Cd3HgS4 [Cm]
functional: PBEsol
ρ$_{calc}$: 5.560 g cm⁻³
mean nearest-neighbour (NN) spacing: 2.523 Å
lattice constant a: 15.24 Å
lattice parameter b: 4.134 Å
lattice parameter c: 7.151 Å
lattice parameter β (conventional cell): 118.0 deg

wurtzite indium antimonide [P6$_{3}$mc, no. 186]
functional: r2SCAN+D3(BJ)
remark: doubtful: the gap is so narrow that the bands may be crossed or inverted
calculated minimum direct band gap: 0.142 eV
experiment: InSb (zincblende, F-43m): band gap = 0.17 eV (300 K)

La$_{2}$WSe$_{6}$ [R$\bar{3}$, no. 148], at 1.5 GPa
functional: PBE
N(E) within ~0.2 eV of E$_{F}$: 0.467 states/eV per atom

BaMoP2O8 [C2/m], -1% biaxial strain in the (001) plane
functional: PBEsol
largest atomic spin magnetic moment: 1.667 Bohr magnetons
strain energy: 1.434 meV atom⁻¹
average in-plane normal stress (+ tensile, − compressive): -1.323 GPa
experiment: unstrained BaMoP2O8 (monoclinic yavapaiite-type, C2/m): ordered moment = 1.42 μB (for Mo, 1.5 K, neutron powder diffraction)

TaNbTiN$_{3}$ [P$\bar{6}$2c, no. 190]
functional: LDA
remark: doubtful: it includes the strain energy of another functional's geometry
formation energy from the elements: -1.71 eV per atom

Mg$_{5}$ZnO$_{6}$ [C2/m, no. 12], -1.2% biaxial strain in the (001) plane
functional: PBEsol
remark: doubtful
directionally averaged hole effective mass (harmonic mean): 1.579 m_0

Cd5HgS6 [Cm], +1% biaxial strain in the (001) plane
functional: PBEsol
volume: 25.2 Å^3/atom

palmierite-type Sr$_{3}$P$_{2}$O$_{8}$
functional: PBEsol
volume: 12.6 Å^3/atom
experiment: volume = 12.76 Å³/atom (diffraction)

Cs2CuV3F12 [C2/m]
functional: PBE+U
volume: 17.0 Å^3/atom

CdPt$_{3}$ [Pm$\bar{3}$m, no. 221], on the lattice of MnPt3
functional: r2SCAN+rVV10
elastic stiffness constant C$_{44}$: 123.3 GPa
Poisson's ratio ν$_{H}$ in the Hill approximation: 0.377
longitudinal wave speed c$_{L}$ in a polycrystal: 4.760 km s⁻¹
transverse sound velocity v$_{t}$ of the polycrystalline aggregate: 2.117 km s⁻¹
Debye temperature Θ$_{D}$ from the average sound velocity: 289.3 K

Sr$_{2}$LaTaO$_{6}$ [Pmm2, no. 25]
functional: PBE
remark: doubtful
directionally averaged hole effective mass (harmonic mean): 2.821 m_0

LiLaHfZrO$_{6}$ [I$\bar{4}$, no. 82]
functional: r²SCAN
calculated minimum direct band gap: 4.340 eV

Tl2Ga2Se3Te [P3m1]
functional: PBE+D3(BJ)
ρ$_{calc}$: 6.665 g cm⁻³
mean nearest-neighbour (NN) spacing: 2.631 Å
lattice constant a: 4.015 Å
lattice parameter c: 16.29 Å
mean Tl-site bond distance (CN = 4): 2.753 Å

SbTe$_{4}$ [P4/mcc, no. 124], -2.25% biaxial strain in the (001) plane
functional: PBE
average in-plane normal stress (+ tensile, − compressive): -2.138 GPa

KNi$_{2}$Se$_{2}$ [I4/mmm, no. 139], +2% biaxial strain in the (001) plane
functional: PBEsol
volume: 19.4 Å^3/atom
experiment: unstrained KNi2Se2 (I4/mmm): volume = 20.49 Å³/atom (diffraction)

Sn2GeSi [Pmm2]
functional: PBEsol
lattice constant a: 4.230 Å
lattice parameter b: 4.286 Å
lattice parameter c: 6.086 Å
ρ$_{calc}$: 5.090 g cm⁻³
mean nearest-neighbour (NN) spacing: 2.551 Å
shortest Si–X distance (X in the first shell): 2.484 Å